PBE run on SZn [Cmc2_1] finished: calculated band gap = 2.28 eV [experiment: SZn (β, zincblende, F-43m): band gap = 3.84 eV]
PBE0 run on ordered Cs0.25Rb0.75H [Pm-3m] finished: calculated band gap = 3.66 eV
HSE06 run on (0001) Mg3P2 surface [P-3m1], 13.0 Å film finished: calculated band gap = 2.43 eV [experiment: bulk Mg3P2 (Ia-3): band gap = 1.6 eV (approximate value)]
PBEsol run on F6K2Rh [P-3m1] finished: calculated band gap = 0.00 eV
PBE run on CaO4Ti2 [Cmcm] finished: calculated band gap = 0.00 eV
PBE run on (110) L21 AlNbRu2 surface, 6.6 Å film finished: calculated band gap = 0.00 eV
PBE run on GeSiTa [P3_212] finished: calculated band gap = 0.00 eV [experiment: GeSiTa (phase not stated): band gap = 0 eV (metallic, no gap)]
r²SCAN+D4 run on (110) MgO surface, 10.4 Å film finished: calculated band gap = 2.66 eV [experiment: bulk MgO (Fm-3m): band gap = 7.8 eV (direct)]
PBE run on SiTi, (100)-oriented film, about 10 Å thick, with C for the outermost Si finished: calculated band gap = 0.00 eV
r2SCAN run on OsRuFe6C8 [R3] finished: calculated band gap = 0.25 eV
HSE06@PBE run on (110) tetragonal GeS2 surface [I-42d], 13.8 Å film finished: calculated band gap = 3.11 eV [experiment: bulk GeS2 (amorphous): optical gap = 3.2 eV (298 K, approximate)]
HSE06@PBE run on monoclinic O2Zr finished: calculated band gap = 5.57 eV [experiment: band gap = 5.5 eV]
HSE06@PBE run on wurtzite InP [P6_3mc] finished: calculated band gap = 1.39 eV [experiment: InP (P63mc): band gap = 1.42 eV (nanostructure, 300 K, photoluminescence)]
HSE06 run on (110) ordered Cd0.5Hg0.5Te surface [Pmc2_1], 4.0 Å film finished: calculated band gap = 1.98 eV
HSE06 run on Pb6S3SeTe2 [C2/m] finished: calculated band gap = 0.98 eV
HSE06 run on tetragonal O4PY finished: calculated band gap = 7.96 eV [experiment: optical gap = 8.55 eV (powder, 7 K, exciton peak in VUV luminescence excitation spectrum)]